Benchmark for C6H5N3OS (P21)

Volume: calculated: r²SCAN+D3(BJ) 10.2 Å³/atom; PET-MAD-S 1.6+D3(BJ) (machine-learned potential) 10.26 Å³/atom; r²SCAN+rVV10 10.04 Å³/atom; PBEsol+D3(BJ) 9.678 Å³/atom; rVV10 10.2 Å³/atom | experiment: 10.86 Å³/atom (diffraction)